First-principles data

[r2SCANh] Ba2LuBiO6 (R-3): magnetization M = 0.00 μB/atom
[r2SCAN] ThBa2O4 (Pbam, No. 55): enthalpy of formation = -3.40 eV atom⁻¹
[r2SCAN] Ru3LaSi2 (P6/mmm, No. 191): elastic shear modulus = 109 GPa, Young's modulus (Y) = 273 GPa
[r2SCAN] Tl3PS6 (C2, No. 5): enthalpy of formation = -0.34 eV atom⁻¹
[r2SCAN] GaAuCd2O4 (C2/m, No. 12): enthalpy of formation = -1.16 eV atom⁻¹
[DD-RSH-CAM with spin-orbit coupling] LiHg2InTe4 (I-42m): calculated lowest direct band-to-band transition energy minus band gap in DD-RSH-CAM = 0.00 eV
[r2SCAN+U] VOClF (Ima2, No. 46): volume per atom = 16.9 Å^3/atom
[r2SCAN] CsPb2BiO6 (C2/m): volume per atom = 22.3 Å^3/atom
[r2SCAN+U+rVV10] MnNiRb2Cl6 (P4/mmm, No. 123): mass per unit volume = 3.45 g/cm³
[r2SCAN+rVV10] BeCd4Se5 (I-4, No. 82): volume per atom = 25.6 Å^3/atom
[r2SCAN+U] infinite-layer FeCaO2 (P4/mmm, No. 123): volume per atom = 12.4 Å^3/atom; vs expt.: volume = 12.69 Å³/atom (diffraction)
[PBEsol] Mn2Na2Si2O7 (C2, No. 5): calculated Eg = 1.72 eV
[HSE06] BeMgK2F6 (Fm-3m, No. 225): calculated direct gap Eg^dir = 10.10 eV
[r2SCAN+rVV10] Mo3W2Te6Cl6 (Cm, No. 8): max. atomic moment = 1.97 μ_B, magnetisation μ0M = 0.00 T, energy change from FM to the most stable non-FM ordering = -90 meV per magnetic atom
[r2SCAN] RhRb4O5 (I4, No. 79): calculated direct gap Eg^dir = 1.15 eV
[r2SCAN+rVV10] Au5Ag3S4 (P1, No. 1): volume per atom = 20.6 Å^3/atom
[r2SCAN+U+rVV10] MoTl3Cl5 (P21/m, No. 11): enthalpy of formation = -1.10 eV atom⁻¹
[r2SCAN] AuGa2 (Fm-3m): magnetization M = 0.00 μB/atom
[r2SCAN] WZrO4F2 (P1, No. 1): enthalpy of formation = -3.09 eV atom⁻¹
[PBEsol] YLiO2 (P21/c, No. 14): calculated direct gap Eg^dir = 4.18 eV
[r2SCAN] Sn3CuZr5 (P63/mcm, No. 193): mass per unit volume = 7.65 g/cm³, energy relative to the most stable decomposition products = -16 meV atom⁻¹, cohesive energy of the solid = 5.28 eV atom⁻¹, Fermi-level density of states = 0.75 per eV per atom
[r2SCAN] Ru3PaNdSi3 (P4/nmm, No. 129), treated as non-magnetic: enthalpy of formation = -0.87 eV atom⁻¹
[PBE] Tl4SiS4 (P-421c, No. 114): magnetization M = 0.00 μB/atom
[r2SCAN+U] VFeCu2O4 (C2/m, No. 12): enthalpy of formation = -1.53 eV atom⁻¹
[r2SCAN] Zr5Ge3 (P63/mcm, No. 193), treated as non-magnetic: volume per atom = 19.9 Å^3/atom
[r2SCAN] N2H8S4 (I-42d, No. 122): r2SCAN high-frequency relative permittivity = 3.34
[r2SCAN+U] Sr2VO4 (P21/c): volume per atom = 15.2 Å^3/atom; vs expt.: Sr2VO4 (I4/mmm): volume = 13.22 Å³/atom (diffraction)
[r2SCAN+rVV10] RbMoS2 (P-1): mass per unit volume = 4.99 g/cm³, energy relative to the most stable decomposition products = 91 meV atom⁻¹, cohesive energy of the solid = 4.25 eV atom⁻¹
[HSE06] Cs2LiLaBi2 (P-4m2): calculated direct gap Eg^dir = 1.60 eV
[r2SCAN] NiLiSi (P63/mmc, No. 194): volume per atom = 11.5 Å^3/atom
[r2SCAN] TiLiF4 (I-4m2, No. 119): volume per atom = 12.3 Å^3/atom
[r2SCAN] MnLaN2 (C2, No. 5): volume per atom = 14.8 Å^3/atom